| Compound | Symmetry | Functional | Result | lab value |
|---|---|---|---|---|
| BaHf4(PO4)6 | R-3 | r2SCAN meta-GGA | bulk over shear modulus 1.26; longitudinal sound speed 5.33 km/s; transverse sound speed 3.31 km/s; mean sound speed 3.65 km/s; Debye temperature 443 K; minimum lattice thermal conductivity 1.1 W/(m K) | - |
| HfZr2Sn2 | P4/mbm | r2SCAN meta-GGA | mean Bader charge (Hf) 0.83 e; mean Bader charge (Zr) 1.15 e; mean Bader charge (Sn) -1.56 e | - |
| Eu2SiO4 | P21/c | r²SCAN shifted to the HSE06 gap | refractive index at long wavelengths 1.95; electronic permittivity 3.79; refractive index at 589 nm 2.03; birefringence at long wavelengths 0.030; birefringence at 589 nm 0.043; onset of direct absorption at 1 per μm 2.96 eV | refractive index = 1.886 (at 589 nm, least principal value, 295 K, interference microscopy on immersed wedges) |
| C6H4Ag2N4 | P21/c | r²SCAN+rVV10 | field gradient Vzz (Ag) -25.2 ×10²¹ V/m²; field gradient's asymmetry (Ag) 0.20 | - |